Simulation summary

theta-aluminium oxide, ε_[100] = +2.4%, uniaxial by HSE06+BSE => lowest direct exciton binding energy 0.555 eV, lowest dipole-allowed exciton energy 6.192 eV, refractive index at 589 nm including excitonic effects 1.772 [experiment: unstrained Al2O3 (R-3c): exciton binding 0.13 eV (from a model of the critical points, by vacuum ultraviolet spectroscopy); unstrained Al2O3 (phase not stated): refractive index 1.76 (mean index)]
SrO₂ (strontium dioxide) in Pnma by HSE06+BSE => lowest direct exciton binding energy 2.592 eV